Compound & Space group & Theory & Remark & Result & measured \\
\hline
orthorhombic BaCr2O4 & Pmmn, no. 59 & r²SCAN+U & - & highest lattice vibrational frequency 655 1/cm; first moment of the normalized phonon density of states 360 1/cm; Debye temperature from the first moment of the phonon density of states 691 K; width of the largest phonon bandgap 11 1/cm; vibrational zero-point energy 67.0 meV atom⁻¹; mass-specific isochoric heat capacity at 298 K 0.436 J/(g K) & - \\
MoSi2-type Zr2Pd & I4/mmm & r²SCAN & - & highest lattice vibrational frequency 229 1/cm; first moment of the normalized phonon density of states 132 1/cm; Debye temperature from the first moment of the phonon density of states 254 K; width of the largest phonon bandgap 0 1/cm; vibrational zero-point energy 24.6 meV atom⁻¹; mass-specific isochoric heat capacity at 298 K 0.249 J/(g K) & - \\
trigonal Ba3Bi2TeO9 & P-3c1, no. 165 & r²SCAN & - & highest lattice vibrational frequency 667 1/cm; highest zone-centre LO frequency 667 1/cm & - \\
hexagonal Ca6Sn2Ge & P-62m, no. 189 & r²SCAN & may be too low, without LO-TO splitting & highest lattice vibrational frequency 234 1/cm & - \\
trigonal CaMgZnF6 & P-31c, no. 163 & r²SCAN & - & highest lattice vibrational frequency 550 1/cm; highest zone-centre LO frequency 550 1/cm; first moment of the normalized phonon density of states 277 1/cm; Debye temperature from the first moment of the phonon density of states 531 K; width of the largest phonon bandgap 0 1/cm; vibrational zero-point energy 51.4 meV atom⁻¹ & - \\
monoclinic Au3O4 & P2_1/c, no. 14 & r²SCAN & may be too low, without LO-TO splitting & highest lattice vibrational frequency 584 1/cm & - \\
monoclinic RbHf2Br9 & P2/c, no. 13 & r²SCAN+rVV10 & - & highest lattice vibrational frequency 251 1/cm; highest zone-centre LO frequency 251 1/cm; first moment of the normalized phonon density of states 107 1/cm; Debye temperature from the first moment of the phonon density of states 205 K; width of the largest phonon bandgap 23 1/cm; vibrational zero-point energy 19.9 meV atom⁻¹ & - \\
trigonal MgZn4S5 & P3m1, no. 156 & r²SCAN & - & highest lattice vibrational frequency 421 1/cm; first moment of the normalized phonon density of states 219 1/cm; Debye temperature from the first moment of the phonon density of states 421 K; width of the largest phonon bandgap 9 1/cm; vibrational zero-point energy 40.8 meV atom⁻¹; mass-specific isochoric heat capacity at 298 K 0.501 J/(g K) & - \\
orthorhombic Ba2ScAlTe5 & Cmc2_1, no. 36 & r²SCAN+rVV10 & - & highest lattice vibrational frequency 358 1/cm; highest zone-centre LO frequency 358 1/cm; first moment of the normalized phonon density of states 119 1/cm; Debye temperature from the first moment of the phonon density of states 229 K; width of the largest phonon bandgap 31 1/cm; vibrational zero-point energy 22.2 meV atom⁻¹ & - \\
monoclinic Ca3MnO4 & C2/m, no. 12 & r²SCAN+U & - & highest lattice vibrational frequency 558 1/cm; highest zone-centre LO frequency 558 1/cm; first moment of the normalized phonon density of states 287 1/cm; Debye temperature from the first moment of the phonon density of states 551 K; width of the largest phonon bandgap 0 1/cm; vibrational zero-point energy 53.5 meV atom⁻¹ & - \\
MgSiO3 orthopyroxene & - & r²SCAN & - & highest lattice vibrational frequency 1153 1/cm; highest zone-centre LO frequency 1153 1/cm; first moment of the normalized phonon density of states 499 1/cm; Debye temperature from the first moment of the phonon density of states 958 K; width of the largest phonon bandgap 100 1/cm; vibrational zero-point energy 92.8 meV atom⁻¹ & Debye temperature 732 K (single crystal, from elastic constants, mean sound speed from measured single-crystal elastic constants) \\
monoclinic C5H6BiCl4N & Cc, no. 9 & r²SCAN+rVV10 & - & highest lattice vibrational frequency 3379 1/cm; highest zone-centre LO frequency 3379 1/cm & - \\
tetragonal LiBeAs & P4/nmm, no. 129 & r²SCAN & - & highest lattice vibrational frequency 571 1/cm; highest zone-centre LO frequency 571 1/cm; first moment of the normalized phonon density of states 278 1/cm; Debye temperature from the first moment of the phonon density of states 534 K; width of the largest phonon bandgap 0 1/cm; vibrational zero-point energy 51.8 meV atom⁻¹ & - \\
tetragonal CuMgO2 & I4_1/amd, no. 141 & r²SCAN & - & highest lattice vibrational frequency 638 1/cm; highest zone-centre LO frequency 638 1/cm; first moment of the normalized phonon density of states 351 1/cm; Debye temperature from the first moment of the phonon density of states 674 K; width of the largest phonon bandgap 0 1/cm; vibrational zero-point energy 65.4 meV atom⁻¹ & - \\
orthorhombic Bi(SeO3)Cl & P2_12_12_1, no. 19 & r²SCAN & - & highest lattice vibrational frequency 809 1/cm; highest zone-centre LO frequency 809 1/cm; first moment of the normalized phonon density of states 285 1/cm; Debye temperature from the first moment of the phonon density of states 547 K; width of the largest phonon bandgap 125 1/cm; vibrational zero-point energy 53.1 meV atom⁻¹ & - \\
rhombohedral Li(O2)4 & R-3m, no. 166 & r²SCAN+rVV10 & may be too low, without LO-TO splitting & highest lattice vibrational frequency 1575 1/cm & - \\
alpha-TiAu & - & r²SCAN & - & highest lattice vibrational frequency 287 1/cm; first moment of the normalized phonon density of states 162 1/cm; Debye temperature from the first moment of the phonon density of states 311 K; width of the largest phonon bandgap 49 1/cm; vibrational zero-point energy 30.1 meV atom⁻¹; mass-specific isochoric heat capacity at 298 K 0.192 J/(g K) & - \\
tetragonal ZrTiAs & I4/mmm, no. 139 & r²SCAN & - & highest lattice vibrational frequency 353 1/cm; first moment of the normalized phonon density of states 202 1/cm; Debye temperature from the first moment of the phonon density of states 387 K; width of the largest phonon bandgap 0 1/cm; vibrational zero-point energy 37.6 meV atom⁻¹; mass-specific isochoric heat capacity at 298 K 0.321 J/(g K) & - \\
Y2MnO4(AsO4) & I-4m2 & r²SCAN+U & - & highest lattice vibrational frequency 934 1/cm; highest zone-centre LO frequency 924 1/cm; first moment of the normalized phonon density of states 387 1/cm; Debye temperature from the first moment of the phonon density of states 742 K; width of the largest phonon bandgap 254 1/cm; vibrational zero-point energy 71.9 meV atom⁻¹ & - \\
orthorhombic CsAgCl2 & Cmcm, no. 63 & r²SCAN+rVV10 & - & highest lattice vibrational frequency 224 1/cm; highest zone-centre LO frequency 224 1/cm; first moment of the normalized phonon density of states 102 1/cm; Debye temperature from the first moment of the phonon density of states 195 K; width of the largest phonon bandgap 0 1/cm; vibrational zero-point energy 18.9 meV atom⁻¹ & - \\
trigonal CuRhAsO6 & P-31c, no. 163 & r²SCAN & may be too low, without LO-TO splitting & highest lattice vibrational frequency 674 1/cm & - \\
SnTeSe4 & P2/m & r²SCAN+rVV10 & may be too low, without LO-TO splitting & highest lattice vibrational frequency 249 1/cm & - \\
low cristobalite (SiO2) & - & r²SCAN & - & highest lattice vibrational frequency 1247 1/cm; highest zone-centre LO frequency 1247 1/cm; first moment of the normalized phonon density of states 566 1/cm; Debye temperature from the first moment of the phonon density of states 1085 K; width of the largest phonon bandgap 251 1/cm; vibrational zero-point energy 105.2 meV atom⁻¹ & Debye temperature 475 K (α-cristobalite, calorimetric, low-temperature limit, approximate) \\
SrAl2Te4 & I422 & r²SCAN+rVV10 & - & highest lattice vibrational frequency 371 1/cm; first moment of the normalized phonon density of states 148 1/cm; Debye temperature from the first moment of the phonon density of states 283 K; width of the largest phonon bandgap 112 1/cm; vibrational zero-point energy 27.5 meV atom⁻¹; mass-specific isochoric heat capacity at 298 K 0.252 J/(g K) & - \\